ordered Sn$_{0.2}$Si$_{0.8}$C (P3m1) was studied in GW (G0W0@PBE), where its computed band-gap energy equals 1.3 eV.
Within DFT-r2SCAN, HfO$_6$SnSr$_2$ (P4/mmm) is found to have a computed band-gap energy of 3.5 eV.
Within DFT-r2SCAN, S$_4$Ta$_3$ (C2/m) (+2% uniaxial strain along [100], other dimensions held) is found to have a computed band-gap energy of 0.0 eV.
Within DFT-r2SCAN, LiPb (Pmmn) is found to have a computed band-gap energy of 0.0 eV.
When Si (Fd-3m) is measured, the band gap is 1.14 eV (diamond). Within HSE06@PBE, diamond cubic Si (Fd-3m) is found to have a computed band-gap energy of 1.2 eV.
Within rev-vdW-DF2, NiPtSi$_2$ (P4mm) is found to have a computed band-gap energy of 0.0 eV.
Within HSE06@PBE, calcite-type AlBO$_3$ (+1.5% biaxial strain in the (0001) plane) is found to have a computed band-gap energy of 7.9 eV.
Within DFT-r2SCAN, CHfSiTi (R3m) (+4.5% biaxial strain in the (0001) plane) is found to have a computed band-gap energy of 0.0 eV.
Within DFT-PBE, CaO$_8$Ta$_2$Zr (C2) (-1.5% biaxial strain in the (100) plane, other dimensions held) is found to have a computed band-gap energy of 3.6 eV.
Within DFT-r2SCAN, Ba$_2$NbO$_6$Sc (P4/mmm) is found to have a computed band-gap energy of 0.9 eV.
CdO$_2$Sn (P4mm) was studied in PBEsol+D3, where its computed band-gap energy equals 0.5 eV.
Within GW (G0W0@PBE), Hf4S7Se (P3m1) (-2.25% biaxial strain in the (0001) plane) is found to have a computed band-gap energy of 1.2 eV.
CoFeNi (Pmm2) was studied in DFT-PBEsol, where its computed band-gap energy equals 0.0 eV.
Experimentally, GaP0.5As0.5 (alloy, F-43m) has a band gap of 2.0 eV (300 K). Within GW (G0W0@LDA), CuAu-ordered GaP$_{0.5}$As$_{0.5}$ is found to have a computed band-gap energy of 1.6 eV.
GaN$_2$Y (R-3m) (on the lattice of YInN2) was studied in WC, where its computed band-gap energy equals 1.0 eV.
Y2Se2Te (I-4m2) (at 4 GPa) was studied in mBJ, where its computed band-gap energy equals 0.8 eV.
Within DFT-PBE, Co3PdNi2 (P3m1) is found to have a computed band-gap energy of 0.0 eV.
ordered PbZr$_{0.5}$Hf$_{0.5}$O$_3$ (P4/mmm) was studied in DFT-PBE, where its computed band-gap energy equals 2.5 eV.
Within DFT-PBE, CuFe$_5$Se$_6$ (R-3) (+1.5% biaxial strain in the (0001) plane) is found to have a computed band-gap energy of 0.0 eV.
ordered Ge$_{0.125}$Si$_{0.875}$ (Amm2) (+1% uniaxial strain along [001], other dimensions held) was studied in DFT-HSE06, where its computed band-gap energy equals 1.1 eV.
C$_5$Ge$_6$Si (Cm) (at 4 GPa) was studied in vdW-DF-cx, where its computed band-gap energy equals 0.0 eV.
Within r2SCANh, ordered InP$_{0.5}$As$_{0.5}$ (P3m1) is found to have a computed band-gap energy of 0.8 eV.
HfI$_2$P$_2$Si (Pm) (at 0.5 GPa) was studied in DFT-r2SCAN (remark: doubtful: the gap is so narrow that the bands may be crossed or inverted), where its computed band-gap energy equals 0.1 eV.
Within DFT-HSE06, Cd$_2$S$_2$SeSn (P3m1) (on the lattice of Cd2ZnS2Se) is found to have a computed band-gap energy of 1.0 eV.
Within DFT-r2SCAN, WZrS3Se (P3m1) is found to have a computed band-gap energy of 0.0 eV.
Within DFT-r2SCAN, Ga3AlAs3Sb (Pmm2) is found to have a computed band-gap energy of 0.8 eV.
Ga2InAl2N5 (R3m) was studied in B3LYP, where its computed band-gap energy equals 3.1 eV.
Within DFT (LDA), Nb5Cu4Si4 (I4/m) (+1% biaxial strain in the (001) plane) is found to have a computed band-gap energy of 0.0 eV.
HfSe$_4$W (P3m1) was studied in r2SCAN+rVV10, where its computed band-gap energy equals 0.0 eV.
Within optB88-vdW, MgTi4O8 (R-3m) (+1.6% biaxial strain in the (0001) plane) is found to have a computed band-gap energy of 0.0 eV.
In experiments on MgO (NaCl type, Fm-3m), the band gap is 8.0 eV. Within DFT (LDA), MgO (F-43m) is found to have a computed band-gap energy of 3.7 eV.
Experimentally, Mg0.25Zn0.75O (alloy, P63mc) has a band gap of 3.83 eV (film, optical absorption). Within PBE0@PBE, ordered Mg$_{0.25}$Zn$_{0.75}$O (Cm) (+4.5% biaxial strain in the (001) plane, other dimensions held) is found to have a computed band-gap energy of 3.4 eV.